Calculated properties

CaScPt2Zn (I-4m2, No. 119) by DFT-PBEsol → DOS near EF (about ±0.2 eV) 0.484 states/eV per atom, unscreened plasma energy averaged over polarisation directions 4.036 eV, intraband plasma frequency ωp (E ∥ ab) 3.720 eV, c-axis Drude plasma frequency 4.603 eV, product of resistivity and electron mean free path, averaged over directions 17.39 10⁻¹⁶ Ω m², basal-plane ρλ 20.00 10⁻¹⁶ Ω m²
Pb2CdSeTe2 (Imm2, No. 44) by DFT (LDA) → DOS near EF (about ±0.2 eV) 0.162 states/eV per atom
Pd3In (Pm-3m), +1% uniaxial strain along [001] by DFT-HSE06 → DOS near EF (about ±0.2 eV) 0.474 states/eV per atom, mean Fermi velocity ⟨vF⟩ 5.380 10⁵ m/s, E_strain 0.179 meV per atom, uniaxial tensile stress (negative in compression) 0.366 GPa
fcc iridium (Fm-3m, No. 225), -0.8% equibiaxial strain in (111) by r2SCAN+D3(BJ) → DOS near EF (about ±0.2 eV) 0.857 states/eV per atom, mean Fermi velocity ⟨vF⟩ 8.312 10⁵ m/s, unscreened plasma energy averaged over polarisation directions 11.04 eV, intraband plasma frequency ωp (E ∥ ab) 11.03 eV, c-axis Drude plasma frequency 11.05 eV, product of resistivity and electron mean free path, averaged over directions 3.680 10⁻¹⁶ Ω m² [measured: Ir (Fm-3m): product of resistivity and mean free path = 3.8 10⁻¹⁶ Ω m² (film, 295 K, by Fuchs' model, Fuchs-Sondheimer fit of resistivity against thickness)]
SbSO (I4/mmm, No. 139), -1% uniaxial strain parallel to [110] by r2SCAN+D3(BJ)-ATM+SOC → DOS near EF (about ±0.2 eV) 0.059 states/eV per atom, E_strain 1.142 meV per atom, uniaxial tensile stress (negative in compression) -2.104 GPa
Ti2AlN (P6_3/mmc, No. 194), +2% uniaxial strain parallel to [1-100] by HISS → DOS near EF (about ±0.2 eV) 0.337 states/eV per atom, E_strain 5.438 meV per atom, uniaxial tensile stress (negative in compression) 6.651 GPa
SrAgO2 (P4/mmm), +1.6% uniaxial strain along [001], other dimensions held by r2SCAN+D4 → DOS near EF (about ±0.2 eV) 0.150 states/eV per atom, E_strain 1.656 meV per atom, uniaxial tensile stress (negative in compression) 2.220 GPa
Pd2Cu2Sn (I4mm, No. 107), cell parameters taken from Au2Cu2Sn by DFT-HSE06 → DOS near EF (about ±0.2 eV) 0.286 states/eV per atom
MgZrCuAg (F-43m), on the lattice of MgZrAuAg by HISS+SOC → DOS near EF (about ±0.2 eV) 0.406 states/eV per atom, mean Fermi velocity ⟨vF⟩ 5.530 10⁵ m/s
TaZrSi4 (Cm, No. 8) by DFT-PBEsol → DOS near EF (about ±0.2 eV) 0.413 states/eV per atom, unscreened plasma energy averaged over polarisation directions 3.637 eV, product of resistivity and electron mean free path, averaged over directions 19.04 10⁻¹⁶ Ω m²
TiNbMo6 (Amm2, No. 38) by DFT-PBEsol → DOS near EF (about ±0.2 eV) 0.579 states/eV per atom, G_Hill 100.1 GPa, Young's modulus E in the Hill approximation 264.4 GPa, Hill-averaged Poisson ratio 0.321, longitudinal wave velocity of the polycrystalline aggregate 6.294 km/s, polycrystalline transverse sound velocity 3.233 km/s
TaNbAg (P4/nmm) by SG4 → DOS near EF (about ±0.2 eV) 0.643 states/eV per atom
HfTaNbC3 (Imm2, No. 44), -1% uniaxial strain parallel to [100] by DFT-r2SCAN → DOS near EF (about ±0.2 eV) 0.283 states/eV per atom, E_strain 1.882 meV per atom, uniaxial tensile stress (negative in compression) -5.215 GPa
Sr2MgZn (R3m) by DFT (LDA) (remark: doubtful: it relaxed to a cell whose proportions differ from the given one's by over 8%) → DOS near EF (about ±0.2 eV) 1.017 states/eV per atom, mean Fermi velocity ⟨vF⟩ 3.103 10⁵ m/s
ZrWS4 (Cm, No. 8) by optB86b-vdW → DOS near EF (about ±0.2 eV) 0.564 states/eV per atom
NbRuPdCu (Pmmm) by DFT (LDA) → DOS near EF (about ±0.2 eV) 0.263 states/eV per atom, mean Fermi velocity ⟨vF⟩ 4.611 10⁵ m/s